1. Cu5Pt6 (P1, #1), zinc atom occupying a copper lattice site (Zn_Cu) (site 4 of 5), 1 in 15: DFT-r2SCAN lattice parameter a 4.681 Å, b lattice parameter 6.003 Å, lattice parameter c 6.019 Å, average distance from the dopant site to its 12 nearest neighbors 2.691 Å, atomic volume change ΔΩ/Ω0 0.359 %
2. BiAgBa (P6_3/mmc, #194), cesium atom occupying a barium lattice site (Cs_Ba), 1 in 8: WC energy of substitution 1.8 eV
3. Cu2Ba3Cs2Sb2S10 (P-1, #2), bromine atom occupying a sulfur lattice site (Br_S) (site 1 of 5), 1 in 20: DFT-PBEsol energy of substitution 0.1 eV
4. zinc-blende beryllium oxide (110) surface, 8.1 Å film: DFT-HSE06 nearest-neighbor distance averaged over all atoms 1.585 Å, vertical distance between the film's topmost and bottommost nuclei 6.651 Å, minimum nearest-neighbour distance 1.523 Å
5. Al4CuNi5 (110) surface (P4/mmm, #123), 6.1 Å film: DFT-PBEsol surface formation energy 1.8 J/m^2
6. cubic calcium metasilicate perovskite (Pm-3m, #221), hydrogen atom occupying an oxygen lattice site (H_O), 1 in 24: MGGAC net magnetic moment of the simulation cell (spin only) 1.003 μB, maximum spin magnetic moment on a single atom 0.195 μB
7. CuAlSe2 (copper aluminum diselenide) (P4_2/m, #84): DFT-r2SCAN cell volume per atom 26 Å^3/atom [measured: CuAlSe2 (I-42d): volume 21.54 Å³/atom (diffraction)]
8. Zn2Cd3Se2Te3 (11-20) surface (R3m, #160), 6.5 Å film: DFT-PBEsol electron affinity 3.9 eV
9. InCoSb (F-43m), neutral In interstitial, 24-atom cell: DFT (LDA) electronic DOS in a window of about ±0.4 eV centered on the Fermi energy 0.523 states/eV per atom
10. In2Pt (Fm-3m, #225): DFT-PBEsol electronic DOS in a window of about ±0.4 eV centered on the Fermi energy 0.413 states/eV per atom
11. Nb2TaV2C5 (C2/m, #12), neutral carbon vacancy (Vac_C) (next to 2 Nb and 4 V), 30-atom cell, from the pure elements: DFT-HSE06 (remark: doubtful: it includes the strain energy of another functional's geometry) energy of formation -0.4 eV
12. Ga2Cu3Pd4 (10-10) surface (P-3m1, #164), 10.9 Å film: DFT-r2SCAN surface formation energy 1.6 J/m^2
13. TiTl3OF5 (P1, #1), niobium atom occupying a titanium lattice site (Nb_Ti), 1 in 4: DFT-r2SCAN theoretical largest spacing between adjacent energy levels near the Fermi level 3.291 eV, theoretical electronic gap between occupied and empty levels 0.506 eV
14. CdPb2Se2Te (P-3m1, #164), neutral lead vacancy (V_Pb), 24-atom cell: DFT-r2SCAN mean outward NN displacement Δr around the defect 0.045 Å, maximum change in position of a host atom 0.171 Å
15. D022 Pt3V (I4/mmm, #139), zirconium atom occupying a platinum lattice site (Zr_Pt) (site 2 of 2), 1 in 27: PET-OMat-S (machine-learned potential) energy of substitution -1.1 eV
16. PtCaO3 (P6_322, #182): DFT (LDA) formation energy -1.9 eV per atom